Computed values

| compound | space group | theory | remark | ΔHf [eV atom⁻¹] | measured |
|---|---|---|---|---|---|
| orthorhombic ruthenium monoboride (RuB) | Immm | vdW-DF3-opt2 | doubtful: it includes the strain energy of another functional's geometry | -0.30 | - |
| tetragonal InMg3Zn2 | P4/mmm | PET-OMat-S (machine-learned potential) | - | -0.08 | - |
| MgPtCuIn | F-43m | r2SCAN-L | doubtful: it includes the strain energy of another functional's geometry | -0.42 | - |
| cubic AuPd7 | Fm-3m | hybrid DFT (HSE06) | - | -0.03 | - |
| orthorhombic NSc2Zn | Cmcm | MACE-MPA-0 (machine-learned potential) | - | -1.14 | - |
| tetragonal Al2B2Ni | P4/mbm | DFT (PBEsol) | - | -0.20 | - |
| orthorhombic GeNb8 | Fmmm | hybrid DFT (HSE06) | doubtful: it includes the strain energy of another functional's geometry | -0.10 | - |
| monoclinic Br4HgPb2 | C2/m | hybrid DFT (HSE06) | doubtful: it includes the strain energy of another functional's geometry | -0.87 | - |
| tetragonal argentic fluoride (AgF2) | I4/mcm | DFT (LDA) | doubtful: it includes the strain energy of another functional's geometry | -1.22 | AgF2 (Pbca): formation enthalpy = -1.244 eV per atom (at 298 K, from a thermochemical table) |
| monoclinic As3K3Mg2O12Zn | C2 | DFT (r2SCAN) | - | -2.00 | - |
| cubic BeS4Zn3 | P-43m | DFT (LDA) | - | -0.97 | - |
| monoclinic NbPd2Si2W | P21/m | TM | doubtful: it includes the strain energy of another functional's geometry | -0.54 | - |
| Y5Ga4 | C2/m | N12 | doubtful: it includes the strain energy of another functional's geometry | -0.63 | - |
| rhombohedral titanium(IV) selenide (TiSe2) | R-3m | optB88-vdW | - | -1.21 | - |
| Ba3SiCl2 | Immm | hybrid DFT (HSE06) | doubtful: it includes the strain energy of another functional's geometry | -1.56 | - |
| trigonal nickel monoselenide (NiSe) | P-3m1 | hybrid DFT (HSE06) | doubtful: it includes the strain energy of another functional's geometry | -0.19 | NiSe (phase not stated): formation enthalpy = -14.7 kcal/mol (precipitated) |
| monoclinic AlLa2Ru2 | C2/c | MACE-MPA-0 (machine-learned potential) | - | -0.43 | - |
| trigonal N3TiVZr | P3m1 | DFT (LDA) | doubtful: it includes the strain energy of another functional's geometry | -1.92 | - |
| orthorhombic BeCd2O3 | Cmc21 | r2SCAN+D3(BJ)-ATM | - | -1.76 | - |
| NaCaCoH6 | F-43m | hybrid DFT (HSE06) | - | -0.47 | - |
| trigonal Ir3Mg2Sb | P-3m1 | hybrid DFT (HSE06) | doubtful: it includes the strain energy of another functional's geometry | -0.46 | - |
| Fe2CoNi | R3m | DFT (PBEsol) | - | 0.07 | - |
| rhombohedral Cu3Sr | R-3m | PET-MAD-S 1.6 (machine-learned potential) | - | -0.07 | - |
| tetragonal Cr4NiV5 | P4/mmm | DFT (LDA) | doubtful: it includes the strain energy of another functional's geometry | -0.08 | - |
| Pd6AuSn | P-6m2 | BLYP | doubtful: it includes the strain energy of another functional's geometry | -0.14 | - |
| Pd8TeSe | C2 | PET-OMAD-S (machine-learned potential) | - | -0.15 | - |
| trigonal Cl6InMgV | P312 | DFT (r2SCAN) | doubtful: the run may have ended in a false, metastable or unconverged electronic or spin state | -1.64 | - |
| monoclinic C6Mo2Ti3W | C2/m | hybrid DFT (HSE06) | doubtful: it includes the strain energy of another functional's geometry | -0.53 | - |
| BaGa | I4/mmm | hybrid DFT (HSE06) | doubtful: it includes the strain energy of another functional's geometry | -0.39 | - |
| orthorhombic cobalt(II) tellurite (CoTeO3) | Pnma | N12 | not the ground state; doubtful: it includes the strain energy of another functional's geometry | -0.83 | - |
| orthorhombic LuS3Y | Cmcm | DFT (r2SCAN) | - | -2.39 | - |
| Sr3CaN2H2 | R-3m | DFT (PBEsol) | - | -0.75 | - |